Calculated properties

MgCd3Cl8 in R-3m, ion: Mn2+ by a hybrid's calculation of manganese's light (HSE06 ΔSCF on r2SCAN+U's structure, scaled to measurement) → E<sub>em</sub>(Mn²⁺) 1.90 eV
trigonal ThLa<sub>3</sub>PO<sub>5</sub> in No. 156 by DFT-r2SCAN → cell volume per atom 18.1 Å^3/atom
MgO: MgO with 2 B, 1 C and 1 O added, and 2 Mg removed, in charge state +1, structure c9e0cf by our DFT code (PBEsol) → energy relative to the initial configuration -3.50 eV
orthorhombic ZrCuKSe<sub>3</sub> in No. 63 by DFT-HSE06 → calculated lowest direct bandgap 1.00 eV; vs expt.: band gap = 0.9 eV (powder, diffuse reflectance)
FeCoAs2 in P21/m by DFT-r2SCAN → net magnetic moment μ 0.00 μB per atom
Ba2ZnAsN in P-1 by DFT-r2SCAN → ΔE<sub>f</sub> -0.87 eV/atom
rhombohedral ZnCd<sub>2</sub>Ca<sub>2</sub>O<sub>5</sub> in No. 166 by DFT-r2SCAN → hydrogenic donor ionization energy E<sub>D</sub> 13.13 meV, a<sub>B</sub>* of a hydrogen-like donor 26.2 Å, effective static dielectric constant seen by a point charge 20.9
Si with 14% Ge, doped with 10^19.5 cm⁻³ Ga, grown at 900 °C by our DFT code (r2SCAN) → base-10 logarithm of the hole concentration per cm³ 19.50, acceptor energy level 0.0354 eV, supersaturation expressed as a chemical potential difference -0.336 eV
TlAlI4 in P21/m by DFT-HSE06 → calculated bandgap energy 3.68 eV
orthorhombic BiCaO<sub>2</sub>I in No. 63 by DFT-r2SCAN → calculated bandgap energy 3.32 eV
KTlF2 in P21/c, (10-1) surface by r2SCAN+rVV10 → IP 5.26 eV
tetragonal CrY<sub>2</sub>O<sub>6</sub> in No. 121 by DFT-HSE06 → calculated bandgap energy 3.69 eV
trigonal V<sub>2</sub>TlNaK<sub>2</sub>O<sub>6</sub>F<sub>2</sub> in No. 164 by DFT-r2SCAN → calculated lowest direct bandgap 4.02 eV
orthorhombic NaB<sub>2</sub>AsO<sub>6</sub> in No. 43 by DFT-r2SCAN → calculated lowest direct bandgap 4.77 eV
tetragonal In<sub>3</sub>Zr(112) surface in No. 139 by RPBE → H adsorption energy (RPBE) -0.16 eV, E<sub>ads</sub> of CO (RPBE) -1.34 eV, RPBE ΔΔE_ads (H − CO) 1.18 eV
Au3Pd/Pd/Pt(111) at −1% strain, 150 °C by VASP (RPBE) → lowest energy of exchange with the subsurface layer 0.28 eV, E<sub>ads</sub>,CO -0.893 eV, ν<sub>M</sub>–CO (atop) 406 1/cm, C-O stretch freq. (CO, top site) 2071 1/cm
SrAlGeH in P3m1 by DFT-r2SCAN → calculated lowest direct bandgap 1.58 eV
cubic Ni<sub>4</sub>MgCe(100) surface in No. 216, nonmagnetic calculation by r2SCAN+rVV10 → WF 3.24 eV
tetragonal Be<sub>2</sub>AuPd<sub>2</sub>Rh in No. 123 by DFT-PBEsol → cell volume per atom 12.4 Å^3/atom
ZnTe doped to 10^19.1 cm⁻³ with phosphorus and grown at 1000 °C with the anion chemical potential a fraction 0.27 of the way from the anion-poor to the anion-rich limit by HSE (33% exact exchange) with PBEsol spin-orbit shift → acceptor energy level 0.0447 eV
trigonal ZnLiNaS<sub>2</sub> in No. 156 by DFT-r2SCAN → mass per unit volume 2.91 g/cm3, energy relative to competing phases -14 meV/atom, E<sub>coh</sub> per atom 3.26 eV/atom; vs expt.: ZnLiNaS2 (P-3m1): density = 2.885 g/cm³ (calculated from X-ray cell)
BaSnF6 in R-3m, (11-20) slab by DFT-r2SCAN → IP 9.63 eV
monoclinic Cr<sub>2</sub>BrCl<sub>2</sub>F in No. 6 by r2SCAN+rVV10 → ΔE<sub>f</sub> -1.57 eV/atom
monoclinic Bi<sub>2</sub>CeCaO<sub>6</sub> in No. 8 by DFT-r2SCAN → ΔE<sub>f</sub> -2.37 eV/atom